First-principles data

r²SCAN+D3(BJ) run on SnO [Pmn2₁, #31] finished: theoretical lowest direct bandgap = 2.361 eV [measured: SnO (P4/nmm): smallest direct gap = 2.27 eV]
HSE run on BiO₂ [C2/c, #15], biaxially strained by +1% in the (001) plane finished: theoretical lowest direct bandgap = 2.239 eV [measured: unstrained BiO2 (monoclinic, C2/c): optical gap = 2.0 eV (powder, UV-Vis diffuse reflectance)]
TASK run on ZnIn₃AsSe₄ [P1, #1] finished: theoretical lowest direct bandgap = 2.016 eV
HSE run on Y₅AgSe₈ [I4̄, #82], [001], [100] shear strain component = +1.12% finished: theoretical lowest direct bandgap = 2.602 eV, median optical transition energy = 5.268 eV
vdW-DF3-opt2 run on CH₃Cl [Cmc2₁, #36], at p = 3 GPa finished: theoretical lowest direct bandgap = 5.633 eV
GLLB-SC run on In₂Si₂O₇ [Fd3̄m, #227] finished: theoretical lowest direct bandgap = 4.620 eV
GGA-PBEsol run on IrAuS₄ [P2/m, #10] finished: theoretical lowest direct bandgap = 0.849 eV
HSE run on CdH₁₂TeO₉ [R3, #146] finished: theoretical lowest direct bandgap = 5.899 eV
HLE16 run on HgB2C8N8 [P-3m1], at 1 GPa finished: theoretical lowest direct bandgap = 5.583 eV
DD-PBE0 run on C₂H₅N₃O₃ [Cc, #9] finished: theoretical lowest direct bandgap = 6.768 eV
GGA-PBEsol run on Mg₃Hg₂Te₅ [I4̄m2, #119] finished: theoretical lowest direct bandgap = 0.674 eV
PBE0 run on Ag₂BiScSe₄ [Amm2, #38] finished: theoretical lowest direct bandgap = 2.168 eV, median optical transition energy = 4.959 eV
rVV10 run on C6H2Br2N2O [P212121], at 3 GPa finished: theoretical lowest direct bandgap = 1.633 eV
CAM-B3LYP run on Ga₂SSe₂ [C2/m, #12], same cell size and shape as Sc₂SSe₂ finished: theoretical lowest direct bandgap = 3.606 eV
HSE06+D3 run on C₆H₁₆O₁₄ [P1̄, #2] finished: theoretical lowest direct bandgap = 7.155 eV
CAM-B3LYP run on CuGaO2 [Pna21], -0.8% uniaxial strain along [001] finished: theoretical lowest direct bandgap = 4.459 eV, median optical transition energy = 11.80 eV [measured: unstrained CuGaO2 (Pna21): band gap = 1.47 eV (powder, diffuse reflectance absorption edge)]